{"formula": "CuMgP2O7", "sg": "#2", "xc": "DFT (r2SCAN)", "calculated E_gap [eV]": 1.73}
{"formula": "ilmenite CdTiO3", "xc": "DFT (r2SCAN)", "calculated E_gap [eV]": 3.51, "measured": "CdTiO3 (R-3): band gap 4.0 eV (film, 151.04 nm, UV-Vis transmission)"}
{"formula": "TaO2", "sg": "I41/a", "xc": "DFT (r2SCAN)", "calculated E_gap [eV]": 0.43, "measured": "TaO2 (P42/mnm): band gap 0.3 eV (film, spectroscopic ellipsometry)"}
{"formula": "ordered CaTe0.8S0.2", "sg": "#71", "xc": "r2SCAN+rVV10", "calculated E_gap [eV]": 1.79}
{"formula": "Y4N2Te2S", "sg": "#12", "xc": "DFT (r2SCAN)", "calculated E_gap [eV]": 1.17}
{"formula": "ordered Mg0.25Zn0.75S", "sg": "#121", "xc": "DFT (r2SCAN)", "calculated E_gap [eV]": 3.00, "measured": "Mg0.25Zn0.75S (alloy, P63mc): band gap 3.95 eV (film, 300 K, optical transmission)"}
{"formula": "AgPN2", "sg": "#122", "xc": "DFT (r2SCAN)", "calculated E_gap [eV]": 2.36}
{"formula": "Rb2MnS2", "sg": "Ibam", "xc": "r2SCAN+rVV10", "calculated E_gap [eV]": 2.64}